crystal; space group; theory; remark; result; experimental value
NaCl-type barium monoselenide; -; vdW-DF2; -; "G_iso 20.8 GPa; isotropic modulus of elasticity E 51.9 GPa; polycrystalline Poisson's ratio ν 0.247; elastic stiffness c11 77.4 GPa; elastic stiffness c12 12.7 GPa; elastic stiffness c13 12.7 GPa"; -
BaMn2P2; I4/mmm; DFT-LDA; -; "G_iso 49.9 GPa; isotropic modulus of elasticity E 128 GPa; polycrystalline Poisson's ratio ν 0.286; elastic stiffness c11 163 GPa; elastic stiffness c12 70.7 GPa; elastic stiffness c13 80.7 GPa"; -
Nb₂CAs MAX phase; #194; r²SCAN+D3; -; "G_iso 135 GPa; isotropic modulus of elasticity E 336 GPa; polycrystalline Poisson's ratio ν 0.249; elastic stiffness c11 360 GPa; elastic stiffness c12 123 GPa; elastic stiffness c13 167 GPa"; -
bixbyite diindium trioxide; #206; GGA-PBEsol; -; "G_iso 60.0 GPa; isotropic modulus of elasticity E 160 GPa; polycrystalline Poisson's ratio ν 0.333; elastic stiffness c11 239 GPa; elastic stiffness c12 120 GPa; elastic stiffness c13 120 GPa"; In2O3 (phase not stated): Young's modulus = 160.03 GPa (film, 298 K, crystallised by plasma bombardment at -800 V bias, on glass, 30 nm indentation depth, nanoindentation)
zirconium dodecaboride (ZrB₁₂); #225; vdW-DF2; -; "G_iso 202 GPa; isotropic modulus of elasticity E 463 GPa; polycrystalline Poisson's ratio ν 0.147; elastic stiffness c11 423 GPa; elastic stiffness c12 116 GPa; elastic stiffness c13 116 GPa"; C11 = 443 GPa (low-temperature measurement), C12 = 129 GPa (low-temperature measurement)
Na2Mg(CO3)2; R-3; AM05; -; "G_iso 34.7 GPa; isotropic modulus of elasticity E 87.5 GPa; polycrystalline Poisson's ratio ν 0.263; elastic stiffness c11 164 GPa; elastic stiffness c12 42.4 GPa; elastic stiffness c13 22.3 GPa"; -
hcp holmium; #194; r²SCAN+rVV10; -; "G_iso 31.3 GPa; isotropic modulus of elasticity E 75.9 GPa; polycrystalline Poisson's ratio ν 0.213; elastic stiffness c11 89.1 GPa; elastic stiffness c12 30.3 GPa; elastic stiffness c13 17.0 GPa"; shear modulus = 26.3 GPa (CRC handbook value), Young's modulus = 67.1 GPa (hexagonal, 298 K), Poisson's ratio = 0.255 (hcp), C11 = 76.5 GPa (295 K, measured values compiled by Hearmon), C12 = 25.6 GPa (hexagonal, single crystal, 298 K), C13 = 21 GPa (hexagonal, single crystal, 298 K)
mullite-type Ga₄Bi₂O₉; -; revTPSS; -; "G_iso 50.0 GPa; isotropic modulus of elasticity E 127 GPa; polycrystalline Poisson's ratio ν 0.268; elastic stiffness c11 120 GPa; elastic stiffness c12 67.6 GPa; elastic stiffness c13 54.5 GPa"; -
CsCl-type AgLa; -; rev-vdW-DF2; -; "G_iso 15.5 GPa; isotropic modulus of elasticity E 42.4 GPa; polycrystalline Poisson's ratio ν 0.373; elastic stiffness c11 67.1 GPa; elastic stiffness c12 50.3 GPa; elastic stiffness c13 50.3 GPa"; C11 = 60.3 GPa (270 K, elastic constant measurement), C12 = 43.2 GPa (270 K, elastic constant measurement)
EuIG garnet; -; r²SCANh; -; "G_iso 76.9 GPa; isotropic modulus of elasticity E 199 GPa; polycrystalline Poisson's ratio ν 0.295; elastic stiffness c11 271 GPa; elastic stiffness c12 108 GPa; elastic stiffness c13 108 GPa"; shear modulus = 74.5 GPa (garnet, 298 K, Hill average of single-crystal stiffnesses), Young's modulus = 192.6 GPa (garnet, 298 K, Hill average of single-crystal stiffnesses), Poisson's ratio = 0.293 (garnet, 298 K, Hill average of single-crystal stiffnesses), C11 = 251 GPa (garnet), C12 = 107 GPa (garnet)
filled skutterudite Fe₄LaSb₁₂; -; r2SCAN meta-GGA; -; "G_iso 62.8 GPa; isotropic modulus of elasticity E 146 GPa; polycrystalline Poisson's ratio ν 0.164; elastic stiffness c11 182 GPa; elastic stiffness c12 17.5 GPa; elastic stiffness c13 17.5 GPa"; shear modulus = 57 GPa (skutterudite, 298 K, 99% dense), Young's modulus = 141 GPa (skutterudite, 298 K, 99% dense), Poisson's ratio = 0.23 (skutterudite, 298 K, 99% dense)
chalcopyrite-type zinc silicon diphosphide; -; RPBE; -; "G_iso 52.3 GPa; isotropic modulus of elasticity E 128 GPa; polycrystalline Poisson's ratio ν 0.226; elastic stiffness c11 128 GPa; elastic stiffness c12 50.2 GPa; elastic stiffness c13 55.5 GPa"; -
hcp thulium; #194; B3LYP; -; "G_iso 28.9 GPa; isotropic modulus of elasticity E 71.2 GPa; polycrystalline Poisson's ratio ν 0.230; elastic stiffness c11 89.9 GPa; elastic stiffness c12 30.5 GPa; elastic stiffness c13 19.7 GPa"; shear modulus = 30.5 GPa (hcp, 300 K), Young's modulus = 74 GPa (hexagonal), Poisson's ratio = 0.213 (hcp, 300 K), C11 = 92.5 GPa (ultrasonic velocities at room temperature), C12 = 33.5 GPa (ultrasonic velocities at room temperature)
spinel MnFe2O4; Fd-3m; revPBE+D3; D3 may have made this false; "G_iso 48.0 GPa; isotropic modulus of elasticity E 130 GPa; polycrystalline Poisson's ratio ν 0.358; elastic stiffness c11 194 GPa; elastic stiffness c12 132 GPa; elastic stiffness c13 132 GPa"; -
rock-salt baria; #225; vdW-DF3-opt2; -; "G_iso 38.1 GPa; isotropic modulus of elasticity E 98.0 GPa; polycrystalline Poisson's ratio ν 0.286; elastic stiffness c11 136 GPa; elastic stiffness c12 46.2 GPa; elastic stiffness c13 46.2 GPa"; shear modulus = 35.4 GPa, Poisson's ratio = 0.256 (rock salt, single crystal, 298 K, Hill average from single-crystal constants, ultrasonic pulse), C11 = 121 GPa (rocksalt), C12 = 48.1 GPa (single crystal, 293 K, ultrasonic)
B20 CoSi; P213; OFR2; -; "G_iso 126 GPa; isotropic modulus of elasticity E 324 GPa; polycrystalline Poisson's ratio ν 0.280; elastic stiffness c11 410 GPa; elastic stiffness c12 163 GPa; elastic stiffness c13 163 GPa"; C11 = 354.3 GPa (single crystal, 6.5 K, sound velocities), C12 = 133.2 GPa (single crystal, 6.5 K, sound velocities)
tephroite (dimanganese silicate); -; vdW-DF2; -; "G_iso 31.1 GPa; isotropic modulus of elasticity E 85.1 GPa; polycrystalline Poisson's ratio ν 0.370; elastic stiffness c11 139 GPa; elastic stiffness c12 79.7 GPa; elastic stiffness c13 66.7 GPa"; shear modulus = 54.6 GPa (olivine, single crystal, 298 K, Hill average of single-crystal constants, resonance), Poisson's ratio = 0.315 (300 K, isotropic aggregate average, from elastic constants)
CdI2-type cobaltous bromide; -; rVV10; -; "G_iso 12.6 GPa; isotropic modulus of elasticity E 32.7 GPa; polycrystalline Poisson's ratio ν 0.299; elastic stiffness c11 66.6 GPa; elastic stiffness c12 27.3 GPa; elastic stiffness c13 12.6 GPa"; -
galenobismutite (Bi₂PbS₄); -; r²SCAN+rVV10; -; "G_iso 22.5 GPa; isotropic modulus of elasticity E 55.1 GPa; polycrystalline Poisson's ratio ν 0.226; elastic stiffness c11 38.3 GPa; elastic stiffness c12 30.0 GPa; elastic stiffness c13 3.1 GPa"; -
B2 AgMg; -; revPBE; -; "G_iso 26.7 GPa; isotropic modulus of elasticity E 69.5 GPa; polycrystalline Poisson's ratio ν 0.302; elastic stiffness c11 74.4 GPa; elastic stiffness c12 50.6 GPa; elastic stiffness c13 50.6 GPa"; C11 = 83.8 GPa (single crystal, 300 K, ultrasonic pulse-echo), C12 = 56.4 GPa (at 300 K, by ultrasonic pulse-echo, on a single crystal)
AlB2-type hafnium diboride; #191; GGA-PBEsol; -; "G_iso 254 GPa; isotropic modulus of elasticity E 577 GPa; polycrystalline Poisson's ratio ν 0.133; elastic stiffness c11 622 GPa; elastic stiffness c12 67.7 GPa; elastic stiffness c13 130 GPa"; shear modulus = 223 GPa (ceramic), Young's modulus = 480 GPa (hexagonal), Poisson's ratio = 0.12 (polycrystal)
YCu2; Imma; r2SCAN meta-GGA; -; "G_iso 18.7 GPa; isotropic modulus of elasticity E 52.3 GPa; polycrystalline Poisson's ratio ν 0.400; elastic stiffness c12 63.2 GPa; elastic stiffness c13 94.8 GPa; elastic stiffness c44 13.8 GPa"; -
smithsonite (zinc(II) carbonate); #167; GGA-PBE; -; "G_iso 47.0 GPa; isotropic modulus of elasticity E 124 GPa; polycrystalline Poisson's ratio ν 0.319; elastic stiffness c11 223 GPa; elastic stiffness c12 105 GPa; elastic stiffness c13 67.6 GPa"; -
antifluorite diberyllium boride; -; HSE06 hybrid DFT; -; "G_iso 109 GPa; isotropic modulus of elasticity E 264 GPa; polycrystalline Poisson's ratio ν 0.209; elastic stiffness c11 257 GPa; elastic stiffness c12 98.3 GPa; elastic stiffness c13 98.3 GPa"; shear modulus = 130 GPa (ceramic, contains BeO and BeB2 impurities, some porosity)